Computed values

wurtzite BeO (space group P63mc), -0.75% uniaxial strain along [0001]
functional: B3PW91
calculated smallest direct gap: 9.869 eV
lab value: unstrained BeO (wurtzite, P63mc): band gap 10.59 eV

AsTe3 (space group P4/mmm)
functional: LDA
volume: 27.6 Å³ per atom

Ta3Ti3CN2 (space group P3m1)
functional: PET-OMAD-S (machine-learned potential)
formation energy: -1.08 eV per atom

β-HgS (space group F-43m)
functional: revPBE0
calculated band gap: 1.18 eV
lab value: HgS (F-43m): optical gap 0.54 eV (film, absorption edge from transmission and reflection)

Al2CrN3 (space group C2/m), in the Sc2CrN3 lattice
functional: PBEsol
net magnetic moment: 0.00 μB per atom

HfTaB4 (space group Pmmm)
functional: PBEsol
density of states within about 0.2 eV of the Fermi level: 0.229 states/eV per atom
shear modulus (Hill average): 237.9 GPa
Young's modulus (Hill average): 560.1 GPa
Drude plasma energy (mean over directions): 6.949 eV
resistivity times mean free path, ρλ (mean over directions): 9.336 10⁻¹⁶ Ω m²
Poisson's ratio (Hill average): 0.177

Mg3GaC (space group Pm-3m)
functional: HSE06
Poisson's ratio (Hill average): 0.236
longitudinal speed of sound in a polycrystal: 6.442 km/s
transverse speed of sound in a polycrystal: 3.787 km/s
elastic Debye temperature: 486.5 K

TaIrSi2 (space group Pmc21)
functional: PET-OMat-S (machine-learned potential)
volume: 14.8 Å³ per atom

CuAgCoBr4 (space group I-4), +3% uniaxial strain along [110], other dimensions held
functional: r²SCAN+rVV10
largest spin moment on one atom: 2.499 μB
energy relative to the unstrained cell: 2.135 meV/atom
uniaxial stress, positive in tension: 0.842 GPa

ε-Au3In, -2% axial strain in the [001] direction
functional: PBEsol
density of states within about 0.2 eV of the Fermi level: 0.321 states/eV per atom
uniaxial stress, positive in tension: -1.481 GPa

stannite Ag2CdSnS4
functional: MS0
volume: 24.7 Å³ per atom

Sc2Si (space group P4/nmm)
functional: r2SCAN
resistivity times mean free path, ρλ (along c): 29.30 10⁻¹⁶ Ω m²

ordered Cd0.5Zn0.5Te (space group P3m1)
functional: GLLB-SC
calculated smallest direct gap: 1.319 eV

ReCoGe (space group P63/mmc)
functional: HISS
volume: 12.4 Å³ per atom

WV2C2 (space group R-3m)
functional: SG4
volume: 10.6 Å³ per atom

ZrZnBi (space group I4/mmm)
functional: PBEsol
density of states within about 0.2 eV of the Fermi level: 0.489 states/eV per atom
shear modulus (Hill average): 39.00 GPa
Young's modulus (Hill average): 99.56 GPa
elastic constant C11: 104.0 GPa
elastic constant C12: 63.20 GPa
elastic constant C13: 47.32 GPa

GdSbO4 (space group P2/c)
functional: r²SCANh
volume: 12.8 Å³ per atom

BaAu2SiTe3Se (space group P1)
functional: HSE06
remark: without LO-TO splitting
highest zone-center phonon frequency: 398 cm⁻¹

ordered In0.5Ga0.5P (space group P3m1)
functional: GFN1-xTB (tight binding)
volume: 24.1 Å³ per atom

Ni2AuAl (space group P4/mmm)
functional: SevenNet-0 (machine-learned potential)
volume: 13.1 Å³ per atom

ScTaO4 (space group I-4m2)
functional: LDA
lowest optical phonon at the zone centre (negative if imaginary): 118.7 cm⁻¹
mean electronic relative permittivity: 4.835
long-wavelength refractive index (mean over directions): 2.199
birefringence (extraordinary less ordinary index): -0.086

infinite-layer CaCuO2
functional: r2SCAN
lowest optical phonon at the zone centre (negative if imaginary): 141.9 cm⁻¹

NiAgAl (space group Cmcm)
functional: optB88-vdW
remark: doubtful: it relaxed to a cell whose proportions differ from the given one's by over 8%
density of states within about 0.2 eV of the Fermi level: 0.383 states/eV per atom

Ag4Al3 (space group Immm)
functional: PET-MAD-S 1.6 (machine-learned potential)
remark: without LO-TO splitting
highest zone-center phonon frequency: 268 cm⁻¹